Crystal; Space group; Theory; Remark; Formation energy [eV per atom]; measured
ThPt2Ge2; P4/nmm; PET-OMat-S (machine-learned potential); -; -0.92; -
Hf4AlN3; P63/mmc; PET-OMat-S (machine-learned potential); -; -1.47; -
Fe4PtNi3; Cmmm; GGA-PBE; -; -0.11; -
ordered Ga₀.₂Al₀.₈Sb; Imm2; LDA; -; -0.19; -
alpha-CsPbI₃; -; GGA-PBEsol; -; -1.16; CsPbI3 (Pnma): formation enthalpy -538.9 kJ/mol (solution calorimetry in DMSO)
TiGeSiN₄; Cm; PET-OMat-S+D3(BJ) (machine-learned potential); -; -0.83; -
Cs₂Cd₃N₂Se; P6/mmm; MACE-MPA-0 (machine-learned potential); -; 0.13; -
In₂Si₂O₇; C2/m; GGA-PBE; doubtful: it includes the strain energy of another functional's geometry; -2.24; -